Computed values

Within MACE-MPA-0 (machine-learned potential), Pb<sub>3</sub>Sn<sub>3</sub>SeS<sub>5</sub> (Cm) (under biaxial strain of +0.75% in the (100) plane) (remark: without LO-TO splitting) is found to have a top zone-centre optical mode of 224 1/cm.

Within rVV10, Pt2Se3Te (P3m1) (+2% uniaxial strain along [1-100]) is found to have a volume of 23.0 Å³/atom.

magnesium scandium oxide (Mg<sub>3</sub>Sc<sub>2</sub>O<sub>6</sub>) (R3m) was studied in r2SCAN+D3(BJ)-ATM (remark: doubtful: it includes the strain energy of another functional's geometry), where its E<sub>f</sub> equals -3.28 eV/atom.

rubidium thallium indium oxide (Rb<sub>2</sub>TlInO<sub>4</sub>) (P2/m) (under biaxial strain of +1% in the (010) plane) was studied in MACE-MPA-0 (machine-learned potential), where its volume equals 17.1 Å³/atom.

Within HSE, MgHfIrAl (F-43m) is found to have an electron effective mass m* of 1.14 m₀.

Within GGA-PBEsol, K<sub>3</sub>RbGe<sub>2</sub>As<sub>4</sub> (Cm) (uniaxial strain ε = +2% along [100]) (remark: doubtful) is found to have a mean electronic dielectric constant ε<sub>∞</sub> of 7.175 and a n<sub>∞</sub> (orientational average) of 2.679.

silver mercury indium selenide (AgHg<sub>2</sub>InSe<sub>4</sub>) (I-42m) was studied in LDA, where its volume equals 27.7 Å³/atom.

Within EAM (force field), Ta<sub>2</sub>W<sub>5</sub> intermetallic (R-3m) is found to have a volume of 16.4 Å³/atom.

gold indium antimonide (Au<sub>3</sub>InSb<sub>2</sub>) (I4/mmm) was studied in r²SCAN, where its volume equals 23.1 Å³/atom.

BaCa8As2P4 (P1) was studied in r²SCAN, where its harmonic average of the effective mass of holes over crystal directions equals 0.715 m₀, its Voigt–Reuss–Hill shear modulus equals 22.08 GPa, its aggregate Young's modulus Y (VRH) equals 56.31 GPa, its highest phonon frequency at q = 0 for the cell used in the calculation equals 282.6 1/cm, its E<sub>mix</sub> (ref. BaCa<sub>8</sub>As<sub>6</sub> and BaCa<sub>8</sub>P<sub>6</sub>, both R-3) equals 1.457 meV atom⁻¹ and its ν<sub>H</sub> equals 0.275.

HfPtPd<sub>2</sub> intermetallic (P4/mmm) was studied in r²SCAN, where its B<sub>0</sub> equals 217 GPa.

Within GGA-PBEsol, potassium aluminum hydride (KAlH<sub>2</sub>) (Cmcm) is found to have an electron effective mass m* of 0.28 m₀.

Within optB88-vdW, Pt<sub>5</sub>Se<sub>6</sub>Te<sub>4</sub> (P3m1) is found to have an electronic density of states near the Fermi level (within about 0.4 eV) of 0.338 states/eV per atom.

PtMn intermetallic (Pm-3m) (in the NiMn lattice) was studied in GGA-PBEsol, where its net magnetic moment μ equals 1.85 μB per atom.

Within rVV10, GeIn<sub>2</sub>Te<sub>4</sub> (R-3m) is found to have a lowest optical-branch frequency at the BZ center (negative for an imaginary mode) of -56.92 1/cm.

Within r²SCAN, Hg<sub>4</sub>Zn<sub>2</sub>S<sub>3</sub>Se<sub>3</sub> (P3m1) (under biaxial strain of -0.75% in the (0001) plane) is found to have a volume of 25.2 Å³/atom.

Within MACE-MPA-0 (machine-learned potential), titanium copper arsenide (Ti<sub>2</sub>CuAs<sub>4</sub>) (P-4m2) is found to have a volume of 16.8 Å³/atom.

Within HSE, Ti<sub>5</sub>Fe intermetallic (P4/mmm) is found to have a volume of 15.7 Å³/atom.

Within r2SCAN+D4, Al<sub>3</sub>P<sub>2</sub>As (I-4m2) (ε<sub>biax</sub> = +3% in the (001) plane, all other strains zero) is found to have an energy relative to the unstrained structure of 22.01 meV atom⁻¹ and an average in-plane normal stress (+ tensile, − compressive) of 5.275 GPa.

rubidium sodium titanium selenide (Rb<sub>2</sub>Na<sub>2</sub>TiSe<sub>4</sub>) (C222) was studied in r2SCAN+D3(BJ)-ATM, where its mean electronic dielectric constant ε<sub>∞</sub> equals 3.568 and its n<sub>∞</sub> (orientational average) equals 1.889.

BeCd4S5 (I-4) was studied in r²SCAN, where its harmonic average of the effective mass of holes over crystal directions equals 0.418 m₀.

Within r²SCAN, barium strontium zinc oxide (BaSr<sub>2</sub>Zn<sub>3</sub>O<sub>6</sub>) (C2) is found to have a highest phonon frequency at q = 0 for the cell used in the calculation of 641.1 1/cm and an E<sub>mix</sub> (ref. BaZnO<sub>2</sub> and SrZnO<sub>2</sub>, both P3121) of 1.478 meV atom⁻¹.

Cu<sub>3</sub>SbS<sub>4</sub> (P-43m) (uniaxial strain ε = -2.4% along [111]) was studied in r²SCAN, where its volume equals 19.2 Å³/atom. Experiment gives unstrained Cu3SbS4 (I-42m) a volume of 19.49 Å³/atom (diffraction).

Within MACE-MPA-0 (machine-learned potential), Sr4BiMoH4 (Cmmm) is found to have a volume of 23.2 Å³/atom.